Simulation summary

Calculations on NbMoAs4 (space group P2/m) with PET-OMat-S (machine-learned potential) yield a V/N of 17.9 Å³ per atom.
Calculations on Mo2Co3Si4 (space group Imm2) (+3.6% biaxial strain parallel to (001)) with PBEsol yield a V/N of 14.0 Å³ per atom.
With PET-OMat-S (machine-learned potential), we obtain for LaZnSi2 (space group P21/m) (+0.75% uniaxial strain along [100]) a V/N of 20.1 Å³ per atom.
With HSE06, we obtain for Zn3Al2S5Se (space group R3) (+2% biaxial strain parallel to (0001)) a V/N of 22.1 Å³ per atom.
With PET-OMAD-S (machine-learned potential), we obtain for Ti3ZrIn2C2 (space group P-3m1) a V/N of 15.4 Å³ per atom.
With HSE06, we obtain for TaTiAlMo5 (space group I4mm) a V/N of 15.7 Å³ per atom.
With HSE06, we obtain for ZrTi5AlP2 (space group Amm2) a V/N of 16.1 Å³ per atom.
Calculations on Ga3Al2P4As (space group R3m) with PET-MAD-S 1.6 (machine-learned potential) yield a V/N of 20.8 Å³ per atom.
With MEAM (force field), we obtain for Mn3Fe3Co2Ni2 (space group P4mm) (-2.25% biaxial strain parallel to (001)) a V/N of 11.4 Å³ per atom.
With r2SCAN, we obtain for Fe8Co4PbGe3 (space group P-43m) a V/N of 12.2 Å³ per atom.
With PET-OMat-S (machine-learned potential), we obtain for Sr2AuPd3Ga4 (space group P-4m2) a V/N of 21.0 Å³ per atom.
Calculations on SrMoSe3 (space group Pm-3m) with rMS-RPBEl yield a V/N of 25.4 Å³ per atom.
With r²SCAN+rVV10, we obtain for CoBr3 (space group C2/m) a V/N of 24.1 Å³ per atom.
As measured, Ta (P-421m) has a volume of 18.44 Å³/atom (295 K, diffraction). With PBEsol, we obtain for hcp Ta (space group P63/mmc) a V/N of 18.1 Å³ per atom.
Experiment gives unstrained SrGaSiH (P3m1) a volume of 19.00 Å³/atom (diffraction). With r2SCAN, we obtain for SrGaSiH (space group P3m1) (-1.2% biaxial strain parallel to (10-10)) a V/N of 18.4 Å³ per atom.
Calculations on Ba5Bi2OSe (space group P4/mmm) with SevenNet-0 (machine-learned potential) yield a V/N of 39.5 Å³ per atom.
With TPSS, we obtain for MgLaAgSn2 (space group I-4m2) a V/N of 25.3 Å³ per atom.
Calculations on Ta3Hg (space group Pm-3n) with HSE06 yield a V/N of 18.3 Å³ per atom.
With SOGGA, we obtain for RuNiPtGa (space group F-43m) a V/N of 13.3 Å³ per atom.
With PBEsol, we obtain for BeCd3Te4 (space group I-42m) a V/N of 30.4 Å³ per atom.
With TM, we obtain for BaPt3B (space group P4mm) a V/N of 17.1 Å³ per atom.
Calculations on Ta4V5 (space group P-3m1) with HSE12s (remark: doubtful: it relaxed to a cell whose proportions differ from the given one's by over 8%) yield a V/N of 15.4 Å³ per atom.
With HSE06, we obtain for MgCuAlTe3 (space group Cm) a V/N of 29.6 Å³ per atom.
With PBEsol, we obtain for TiCr5Ga2 (space group P-4m2) (uniaxial strain ε = +1.5% along [100]) a V/N of 12.3 Å³ per atom.